Computed values

We ran DFT (r2SCAN) on Li3PTeSe3 [Cm, No. 8] (under biaxial strain of +0.75% in the (100) plane) and found that its volume per atom is 24.8 Å³/atom.
When ZrGa2Ge [I4/mmm, No. 139] is calculated with PET-OMAD-S (machine-learned potential), the ΔE_f is -0.52 eV atom⁻¹.
We ran DFT (r2SCAN) on MgCdZnO3 [P-3m1, No. 164] (-1% [0001] uniaxial strain) and found that its length of lattice vector a is 3.105 Å, its c lattice constant is 15.25 Å, its volumetric mass density is 6.526 g/cm^3, its nearest-neighbor distance averaged over all atoms is 2.164 Å, its smallest first-neighbour distance of magnesium is 2.125 Å and its largest Mg–ligand distance in the first coordination shell is 2.134 Å.
We ran DFT (PBEsol) on BaNiGa2 [R-3m, No. 166] and found that its volume per atom is 21.9 Å³/atom.
When Li3SbS4 [P-43m] (+0.5% biaxial strain in the (001) plane) is calculated with DFT (r2SCAN) (remark: without LO-TO splitting), the highest Γ-point phonon frequency is 394 cm⁻¹.
We ran PET-OMAD-S (machine-learned potential) on AuAgCu [I4mm, No. 107] and found that its elastic constant C44 is 53.80 GPa, its ν (Hill average) is 0.375, its longitudinal sound speed in the polycrystalline material is 3.739 km s⁻¹, its shear sound speed (polycrystalline) is 1.674 km s⁻¹ and its Debye characteristic temperature from elastic data is 228.0 K.
We ran rigid-ion Morse (force field) on K2NiF4-type Ca2SiO4 (+3% equibiaxial strain in (100), other strain components zero) and found that its strain energy per atom is 21.83 meV per atom and its average in-plane stress (tensile positive) is 9.740 GPa.
We ran GAM on IrGaS [Pmn21] and found that its bulk modulus B is 81 GPa.
When 4H-Ge [P63/mmc] (+2.4% biaxial strain in the (11-20) plane) is calculated with SCAN, the volume per atom is 23.8 Å³/atom. In experiments on unstrained Ge (Fd-3m), the volume is 22.63 Å³/atom (298 K, diffraction).
We ran GLLB-SC on BP [P-6m2] (-3% uniaxial strain along [1-100], other dimensions held) and found that its computed band-gap energy is 1.11 eV. When unstrained BP (F-43m) is measured, the band gap is 2.0 eV (300 K).
We ran sX-LDA on AlS [P6_3/mmc, No. 194] (lattice fixed to that of GaS) and found that its lowest zone-center optical phonon frequency (negative if imaginary) is 28.65 cm⁻¹.
When LaCu3B [Pm-3m, No. 221] is calculated with BLYP, the ΔE_f is -0.03 eV atom⁻¹.
We ran DFT (PBEsol) on Sc6BiAs2Se3 [C2/m, No. 12] and found that its volume per atom is 20.8 Å³/atom.
We ran hybrid DFT (HSE06) on HfPt3S8 [P-3m1, No. 164] (remark: doubtful: it includes the strain energy of another functional's geometry) and found that its ΔE_f is -0.77 eV atom⁻¹.
When CsAuPbTe2 [Cmme, No. 67] (lattice fixed to that of CsAuCdTe2) is calculated with hybrid DFT (HSE06), the nearest-neighbor distance averaged over all atoms is 2.965 Å and the average distance from the Pb site to its 4 nearest neighbors is 3.144 Å.
We ran PET-OMat-S (machine-learned potential) on LaRu2Al2B [P4/mmm, No. 123] and found that its ΔE_f is -0.63 eV atom⁻¹.